Calculated properties

C14H8Se2 (space group P21/c) / rVV10 / cell volume per atom: 11 Å³/atom [experiment: volume = 12.07 Å³/atom (298 K, diffraction)]
Ga3Co2Zr3 (space group P-62m) / CHGNet 0.3.0 (machine-learned potential) / cell volume per atom: 17 Å³/atom